DFT results

## PdTeO3 [P21/m], +1% biaxial strain in the (001) plane
rev-vdW-DF2 results
volume per atom: 15.2 A^3/atom

## ZrSe₃ [Cmcm], at 1 GPa
GFN1-xTB (tight binding) results
volume per atom: 21.6 A^3/atom
experiment: ZrSe3 (P21/m) at ambient pressure: volume = 23.89 Å³/atom (diffraction)

## Cs₄MgCdPb₂ [C2/m]
PET-MAD-S 1.6+D3(BJ) (machine-learned potential) results
volume per atom: 47.9 A^3/atom

## C₁₀H₂₂MgN₄O₁₆P₄ [P-1], at 2 GPa
rVV10 results
volume per atom: 8.7 A^3/atom
experiment: C10H22MgN4O16P4 (P-1) at ambient pressure: volume = 9.42 Å³/atom (294 K, diffraction)

## LiHg₂GaSe₄ [I-4]
WC results
volume per atom: 26.0 A^3/atom

## ZnV₂O₄ [I4₁/amd], at 2 GPa
GGA-PBEsol results
volume per atom: 10.2 A^3/atom
experiment: ZnV2O4 (Fd-3m) at ambient pressure: volume = 10.62 Å³/atom (diffraction)

## SrMgCoGa₂ [P4/mmm], spins ferromagnetic
GGA-PBEsol results
volume per atom: 20.2 A^3/atom

## ordered RuSi₀.₅Ge₀.₅ [P3m1]
GGA-PBEsol results
volume per atom: 13.0 A^3/atom

## CoIn₂ [Fddd], at 7.5 GPa
PET-OMAD-S (machine-learned potential) results
volume per atom: 16.5 A^3/atom
experiment: CoIn2 (Fddd) at ambient pressure: volume = 18.46 Å³/atom (diffraction)

## Nb₃VO₈ [Pmmm]
SevenNet-l3i5 (machine-learned potential) results
volume per atom: 12.0 A^3/atom

## Sn₃HgS₄ [P-43m]
GGA-PBEsol results
volume per atom: 31.0 A^3/atom

## Ba₄AgAuO₆ [Cmcm], at 15 GPa
r²SCAN results
volume per atom: 15.9 A^3/atom
experiment: Ba4AgAuO6 (Cmcm) at ambient pressure: volume = 18.22 Å³/atom (diffraction)

## Zr₂Nb₃CrN₆ [P3m1], spins alternating (0001) planes
GGA-PBEsol results
volume per atom: 10.5 A^3/atom

## BaCa₅O₆ [C2/m], -1.5% biaxial strain in the (001) plane
SevenNet-l3i5 (machine-learned potential) results
volume per atom: 15.2 A^3/atom

## La₂Ni₄GaAl₃ [P-4m2]
GGA-PBEsol results
volume per atom: 17.1 A^3/atom

## Gd₃Cd₇ [Cmmm]
GGA-PBEsol results
volume per atom: 23.0 A^3/atom